monoclinic ZnBi<sub>2</sub>O<sub>4</sub> (C2/m), (010) surface plane, 8.5 Å thick film by HSE -> calculated band gap 3.2 eV
rhombohedral MnFe<sub>4</sub>Co<sub>2</sub> (R3m), Zn replacing Co (site 1 of 2), doped with 25% zinc by GGA-PBEsol (remark: doubtful) -> electronic DOS in a window of about ±0.4 eV centered on the Fermi energy 1.375 states/eV per atom, degree of spin polarisation around E<sub>F</sub> -5.47 %, net μ<sub>spin</sub> per cell 4.862 Bohr magnetons, max. atomic spin moment m<sub>s</sub> 1.546 Bohr magnetons
α-quartz SiO2 (P3121), neutral O vacancy, 27-atom cell, O-rich by r²SCAN+D4 (remark: doubtful: it includes the strain energy of another functional's geometry) -> E<sub>f</sub> 5.9 eV
hexagonal LaNiGa (P6<sub>3</sub>/mmc), (11-20) surface plane, 6.4 Å thick film by HSEsol -> WF 3.4 eV
cubic FeRh<sub>2</sub>In (Fm-3m), (110) surface plane, 8.7 Å thick film by HSE12s -> net magnetic moment μ 1.2 μB per atom
tetragonal Mg<sub>4</sub>Rh<sub>5</sub>Ge (P4/mmm), (110) surface plane, 4.3 Å thick film by PET-OMAD-S (machine-learned potential) -> surface energy σ 1.5 J m⁻²
tetragonal CaMnIrGe<sub>2</sub> (I-4m2) by PBEsol+DMFT -> largest screened d-shell local moment in the paramagnetic phase 2.833 Bohr magnetons, maximum short-time (τ = 0) d-shell moment 3.148 Bohr magnetons
tetragonal RuCu<sub>2</sub>Al<sub>3</sub> (P4/mmm), neutral Ru monovacancy, periodic cell with 24 atoms by r²SCAN+SOC (remark: doubtful) -> electronic DOS in a window of about ±0.4 eV centered on the Fermi energy 0.269 states/eV per atom
SrY2Ni4Ga2 (C2/m), neutral Ni vacancy (9-fold site), 27-atom cell, from the pure elements by SevenNet-0 (machine-learned potential) -> E<sub>f</sub> 1.1 eV
Ga5AlP4As2 (Pm) by GGA-PBEsol -> B<sub>0</sub> 80 GPa
CsCo3O6 (C2/m), neutral Co vacancy (site 2 of 2), 30-atom cell, from the pure elements by DFT-LDA (remark: doubtful: it includes the strain energy of another functional's geometry) -> E<sub>f</sub> 5.1 eV
orthorhombic CsFe<sub>2</sub>Se<sub>3</sub> (Cmcm), (110) surface plane, 22.1 Å thick film by HSE -> net magnetic moment μ 0.8 μB per atom
monoclinic Y<sub>2</sub>Si<sub>3</sub> (C2/m) by vdW-DF-cx -> electronic DOS in a window of about ±0.4 eV centered on the Fermi energy 0.306 states/eV per atom
SnGe7Se8 (Pm), neutral Se vacancy (site 5 of 8), 32-atom cell, from the pure elements by rev-vdW-DF2 (remark: doubtful: it includes the strain energy of another functional's geometry) -> E<sub>f</sub> 2.2 eV
tetragonal AgGaTe<sub>2</sub> (silver gallium telluride) (P-4m2), neutral Ga self-interstitial, periodic cell with 32 atoms by HSE -> calculated widest DOS gap near the Fermi level E<sub>F</sub> 0.479 eV, calculated E<sub>gap</sub> (HOMO-LUMO) 0.000 eV; vs experiment: undoped AgGaTe2 (I-42d): band gap = 1.36 eV
monoclinic Ba<sub>8</sub>AuIn<sub>2</sub> (C2/m) by GGA-PBEsol -> cell volume per atom 42 Å³ per atom
orthorhombic Na<sub>3</sub>Sr<sub>2</sub>CaSb<sub>2</sub>Bi (Amm2), (010) surface plane, 20.9 Å thick film by r²SCAN (remark: doubtful: it includes the strain energy of another functional's geometry) -> surface energy σ 0.7 J m⁻²
stannite-type Cu<sub>2</sub>HgSiTe<sub>4</sub>, Sn replacing Te, substitution level 1/16 by rVV10 -> calculated E<sub>gap</sub> (HOMO-LUMO) 0.000 eV
tetragonal Sr<sub>2</sub>CoO<sub>2</sub>Br<sub>2</sub> (I4/mmm) by PBEsol+DMFT -> largest screened d-shell local moment in the paramagnetic phase 2.865 Bohr magnetons, maximum short-time (τ = 0) d-shell moment 2.894 Bohr magnetons
ZnPS<sub>3</sub>, neutral P monovacancy in a sheet, periodic cell with 30 atoms by r²SCAN -> net μ<sub>spin</sub> per cell 1 Bohr magnetons, max. atomic spin moment m<sub>s</sub> 0.184 Bohr magnetons
monoclinic Rb<sub>4</sub>IrO<sub>4</sub> (C2/m), (010) surface plane, 9.7 Å thick film by HSE03 -> max. atomic spin moment m<sub>s</sub> 1.423 Bohr magnetons
trigonal InMnVF<sub>6</sub> (P312), (11-20) surface plane, 5.5 Å thick film by r²SCAN+rVV10 -> net magnetic moment μ 0.8 μB per atom
monoclinic HfTi<sub>2</sub>GeO<sub>8</sub> (Cm), Zr replacing Ti (5-fold site), substitution level 1/6 by vdW-DF-C09 (remark: doubtful: it includes the strain energy of another functional's geometry) -> substitution energy -0.7 eV
Ti2TaRh3 (P4/mmm), (110) surface, 4.1 Å film by MACE-MPA-0 (machine-learned potential) -> surface energy σ 2.1 J m⁻²